DFT results

Mn2Pd3 [I4/mmm, tetragonal] (FM configuration) was studied in DFT (r2SCAN), where its net spin moment equals 1.9 Bohr magnetons per atom. Within DFT-PBEsol, Cu2ZnIn2Se5 [Cm, monoclinic] is found to have a bulk modulus K of 63 GPa. Te [P21, monoclinic] was studied in HSE06+D3(BJ), where its computed min. direct gap equals 0.597 eV. Measurements on Te (P3121) find a band gap of 0.33 eV (298 K). Within DFT (LDA), W2C [P-31m] is found to have a density of states N(E) averaged over approximately EF ± 0.2 eV of 0.543 states/eV per atom. BaScGeF [P4/nmm] was studied in PET-MAD-S 1.6 (machine-learned potential), where its elastic stiffness c44 equals 19.70 GPa, its Poisson's ratio (Voigt–Reuss–Hill average) equals 0.288, its polycrystalline P-wave velocity equals 4.165 km s⁻¹, its shear sound speed (polycrystalline) equals 2.274 km s⁻¹ and its elastic-constant Debye temperature TD equals 256.1 K. Within DFT-PBEsol, Ag2CuIn [P3m1, trigonal] (under 4 GPa pressure) (remark: doubtful) is found to have a density of states N(E) averaged over approximately EF ± 0.2 eV of 0.266 states/eV per atom. Within r²SCAN+D3(BJ), Ga2Si4O11 [P-1, triclinic] (lattice parameters set to Al2Si4O11 values) (remark: doubtful) is found to have a hole eff. mass (directional harmonic avg.) of 5.196 m0. Rh3Ni3Ru2Al8 [P4/mmm, tetragonal] (+1% (001) biaxial strain) was studied in r²SCAN+SOC, where its density of states N(E) averaged over approximately EF ± 0.4 eV equals 0.333 states/eV per atom, its strain energy per atom equals 2.821 meV/atom and its mean in-plane stress σ∥ (positive = tensile) equals 3.356 GPa. Sc2PtAl4Sn2 [I4/mmm, tetragonal] was studied in DFT-PBEsol, where its atomic volume equals 19 Å3/atom. Within hybrid DFT (HSE06), NiZnC4N4 [P42/mcm] (at 6 GPa) is found to have a lattice parameter a of 4.615 Å, a cell length c of 14.31 Å, a crystal density of 2.485 g cm⁻³, a nearest-neighbor distance averaged over all atoms of 1.293 Å, a shortest bond length from Ni to its first coordination sphere of 1.806 Å and a maximum distance from Ni to its first-shell neighbors of 1.806 Å. Experimentally, NiZnC4N4 (P42/mcm) at ambient pressure has a = 5.263, c = 12.987 Å (single crystal, 300 K, single-crystal X-ray diffraction). Within TASK, Mg4Zn4S7Se [P3m1] is found to have a computed electronic band gap of 3.7 eV. Within r²SCAN+rVV10, ScV2B6 [P6/mmm] is found to have a density of states N(E) averaged over approximately EF ± 0.4 eV of 0.287 states/eV per atom. Within DFT-PBEsol, PbCdSnS3 [P3m1] is found to have an atomic volume of 23 Å3/atom. ZnAc2O4 [I4/mmm, tetragonal] (-1% (001) biaxial strain) was studied in MACE-MPA-0+D3(BJ) (machine-learned potential), where its mean in-plane stress σ∥ (positive = tensile) equals -2.634 GPa. Within DFT (LDA), ZrNi2Cd3 [P6/mmm, hexagonal] is found to have a computed electronic band gap of 0.0 eV. Ti6GeSb [Pm-3, cubic] was studied in DFT-PBEsol, where its Poisson's ratio (Voigt–Reuss–Hill average) equals 0.340, its polycrystalline P-wave velocity equals 5.622 km s⁻¹, its shear sound speed (polycrystalline) equals 2.768 km s⁻¹ and its elastic-constant Debye temperature TD equals 365.1 K. Within hybrid DFT (HSE06), MnFeCo3Ni3 [Cmmm, orthorhombic] (remark: doubtful: it includes the strain energy of another functional's geometry) is found to have a formation enthalpy of -0.1 eV per atom. Within r²SCAN+D3(BJ), C7H11NO5 [P-1, triclinic] ([010] axis strained by +2%, remaining dimensions unchanged) is found to have a strain energy per atom of 0.234 meV/atom and a tension-positive uniaxial stress of 0.431 GPa. Within DFT (LDA), KCoO2 [R-3m] (remark: doubtful) is found to have a hole eff. mass (directional harmonic avg.) of 5.696 m0. MgCr3VS8 [R3m, rhombohedral] was studied in DFT (r2SCAN), where its formation enthalpy equals -1.1 eV per atom. Within DFT-PBEsol, CdPb3SSe3 [Amm2, orthorhombic] (Pm-ordered) is found to have a relative energy E_rel (reference: Amm2 ordering) of -8.647 meV/atom. GdAuOS [Cmme, orthorhombic] was studied in DFT-PBEsol, where its crystal density equals 9.609 g cm⁻³, its nearest-neighbor distance averaged over all atoms equals 2.324 Å, its lattice parameter a equals 5.582 Å, its lattice parameter b equals 5.590 Å, its cell length c equals 8.911 Å and its average distance from the Gd site to its 4 nearest neighbors equals 2.275 Å. Within r²SCAN+D3(BJ), XeC2O4F2 [C2/m] is found to have a lowest zone-centre optic mode frequency (negative when imaginary) of 59.52 cm^-1. Within DFT (r2SCAN), Pd6In [R-3, rhombohedral] is found to have a lattice parameter a of 11.67 Å, a cell length c of 2.796 Å, a crystal density of 11.38 g cm⁻³ and a nearest-neighbor distance averaged over all atoms of 2.691 Å. MgY2Ni4Si3 [P-4m2, tetragonal] (+0.5% (110) biaxial strain) was studied in SevenNet-l3i5 (machine-learned potential), where its strain energy per atom equals 0.410 meV/atom and its mean in-plane stress σ∥ (positive = tensile) equals 0.855 GPa. Ba6HfSn3O14 [Amm2, orthorhombic] was studied in DFT (r2SCAN), where its formation enthalpy equals -2.9 eV per atom. Within hybrid DFT (HSE06), Ba2Sc2O5 [C2/m, monoclinic] is found to have a computed electronic band gap of 5.2 eV. Within DFT-PBEsol, BaGa2Se4 [Cccm, orthorhombic] (+0.75% (010) biaxial strain) is found to have an electron effective mass m* of 0.36 m0. Within DFT-PBEsol, Sr3RuFe2Se9 [P-3m1, trigonal] (remark: doubtful) is found to have a crystal density of 5.742 g cm⁻³, a nearest-neighbor distance averaged over all atoms of 2.586 Å, a lattice parameter a of 6.842 Å, a cell length c of 8.461 Å and an average distance from the Se site to its 2 nearest neighbors of 2.435 Å. CsRbIrCl4Br2 [I-4m2, tetragonal] was studied in PET-OMat-S (machine-learned potential), where its atomic volume equals 32 Å3/atom. Within RPA@PBEsol, ordered RuNiCuAl0.5Ga0.5 [P4mm, tetragonal] (remark: doubtful: it includes the strain energy of another functional's geometry) is found to have a formation enthalpy of -0.1 eV per atom. Ag6GeSO8 [I41/amd, tetragonal] (applied [100]–[001] shear of +1.5%) was studied in DFT (r2SCAN), where its strain energy per atom equals 0.252 meV/atom and its shear stress component equals 0.408 GPa.